First-principles data

LDA gives La2FeScO6 [P4/mmm] (cell parameters taken from La2FeAlO6) a mean distance to the nearest neighbour of 2.002 Å and a mean distance from the Sc site to its 6 nearest neighbours of 1.906 Å.
r²SCAN predicts that Sc4InN5 [Immm] (+1.5% biaxial strain in the (001) plane) has a lattice constant a of 3.267 Å, a lattice constant b of 4.612 Å, a lattice constant c of 15.91 Å, a density of 5.052 g/cm³, a mean distance to the nearest neighbour of 2.256 Å and a shortest distance from N to its first shell of neighbours of 2.229 Å.
GGA-PBEsol predicts that CoPd3 [P-6m2] (at 2 GPa) has a density of states at the Fermi level of 1.299 states/eV per atom, a spin polarisation near the Fermi level of -32.58 % and a largest spin moment on one atom of 1.994 μB. In the lab, CoPd3 (phase not stated) at ambient pressure shows an ordered moment of 2 μB (for Co, neutron diffraction).
LDA gives GaAlSb2 [Cm] (+1.6% biaxial strain in the (001) plane) a volume of 29 Å³ per atom.
GLLB-SC gives an ultrathin sheet of SnS2 (uniaxial strain εxx = +0.8%, x ∥ shortest lattice vector) a theoretical smallest direct gap of 3.021 eV.
GLLB-SC predicts that SnGeO2 [Cmc21] has a theoretical smallest direct gap of 3.350 eV.
GGA-PBEsol gives Ta3VSe10 [Amm2] (external pressure of 1 GPa) a volume of 30 Å³ per atom.
GFN1-xTB (tight binding) gives ordered Si0.5Sn0.5 [P63mc] (remark: without LO-TO splitting) a highest zone-center phonon frequency of 361 cm⁻¹.
GGA-PBE predicts that ScBiMn2O6 [R3] has a net magnetic moment of 0.2 μB per atom.
GGA-PBEsol predicts that ordered Na0.6Li0.4F [R-3m] (uniaxial [0001] strain of +4.5%) has a lattice constant a of 3.064 Å, a lattice constant c of 40.09 Å, a density of 2.719 g/cm³, a mean distance to the nearest neighbour of 2.186 Å, a shortest distance from Li to its first shell of neighbours of 2.120 Å and a longest distance from Li to its first shell of neighbours of 2.120 Å.
SevenNet-0 (machine-learned potential) gives Zr2NS [P4/mmm] a shear modulus (Hill average) of 51.39 GPa, a Young's modulus (Hill average) of 141.5 GPa, an elastic constant C11 of 259.0 GPa, an elastic constant C12 of 199.4 GPa, an elastic constant C13 of 116.6 GPa and an elastic constant C33 of 335.0 GPa.
GGA-PBE gives GaAl2Sb3 [P3m1] (uniaxial [0001] strain of +2.4%) an energy relative to the unstrained cell of 4.625 meV/atom and a uniaxial stress, positive in tension of 2.069 GPa.
vdW-DF gives WTi3Se5TeS2 [P3m1] (+1.5% shear strain between [1-100] and [0001]) a density of states within about 0.4 eV of the Fermi level of 0.366 states/eV per atom.
non-SCC DFTB (tight binding) gives high tridymite (SiO2) (under biaxial strain of +0.8% in the (10-10) plane) an energy relative to the unstrained cell of 1.564 meV/atom and a mean in-plane stress, positive in tension of 1.931 GPa.
SevenNet-l3i5 (machine-learned potential) predicts that Ge2ZrTiO6 [Pmm2] has a formation energy of -2.2 eV per atom.
GGA-PBEsol gives HfZrO4 [Pc] (+1% biaxial strain in the (100) plane) a hole mass (harmonic mean over directions) of 2.598 m_e, an energy relative to the unstrained cell of 2.679 meV/atom and a mean in-plane stress, positive in tension of 3.737 GPa.
AM05+U gives MgZn5O6 [R3] (at 4 GPa) a theoretical band gap of 1.8 eV.
mBJ gives Hf2Zr3O10 [I4/mmm] (+3.6% biaxial strain in the (001) plane) a hole mass (harmonic mean over directions) of 0.762 m_e.
r²SCAN gives Li8IrO6 [R-3] (external pressure of 2.5 GPa) a net magnetic moment of 0.1 μB per atom.
GGA-PBEsol gives ordered Ge0.5Si2.5N4 [I-4] a volume of 10 Å³ per atom.
HSE06@PBE gives monoclinic HfO2 [P21/c] (under biaxial strain of +2.4% in the (001) plane) a theoretical smallest direct gap of 5.896 eV. Experiment gives unstrained HfO2 (monoclinic, P21/c) a smallest direct gap of 5.61 eV (powder, 300 K, diffuse reflectance).
PET-OMat-S (machine-learned potential) predicts that Ga2AlAs3 [Imm2] (under biaxial strain of +3% in the (001) plane) (remark: without LO-TO splitting) has a highest zone-center phonon frequency of 328 cm⁻¹.
LDA predicts that VSn2NbTe8 [P2/m] (remark: doubtful: it includes the strain energy of another functional's geometry) has a formation energy of -0.1 eV per atom.
GGA-PBE predicts that ordered AlP0.6As0.4 [R3m] (uniaxial [0001] strain of -1%) has a mean transverse strain of 0.205 %.
MACE-MPA-0 (machine-learned potential) predicts that Sr2TaSnO6 [P4/mmm] has a volume of 14 Å³ per atom.
r²SCAN gives ordered SnS1.5Se0.5 [Imm2] (uniaxial [100] strain of -1.2%) a longest distance from Sn to its first shell of neighbours of 2.700 Å and a mean transverse strain of 0.268 %.
optB88-vdW gives ordered MoS0.25Se1.75 [P3m1] (under biaxial strain of +1.6% in the (0001) plane) a mean electron effective mass of 0.70 electron masses.
PET-OMat-S (machine-learned potential) predicts that PbFCl-type SrFCl has a volume of 20 Å³ per atom. In experiments on it, the volume is 19.74 Å³/atom (diffraction).
LDA gives TiTaN2 [P3m1] a theoretical band gap of 0.0 eV.
GGA-PBEsol predicts that AlInGa2O6 [P-3m1] (under biaxial strain of +0.5% in the (0001) plane) has a strain normal to the (0001) plane of -0.409 %.
GGA-PBEsol gives Pb3Ti2SiO9 [P4/mmm] (external pressure of 7.5 GPa) a lattice constant a of 3.835 Å, a lattice constant c of 11.29 Å, a density of 8.893 g/cm³, a mean distance to the nearest neighbour of 2.026 Å, a shortest distance from Si to its first shell of neighbours of 1.718 Å and a longest distance from Si to its first shell of neighbours of 1.917 Å.
GGA-PBEsol gives MgGeN2 [R3m] (external pressure of 10 GPa) a theoretical band gap of 0.5 eV. As measured, MgGeN2 (Pna21) has a band gap of 4.28 eV (film, optical transmittance).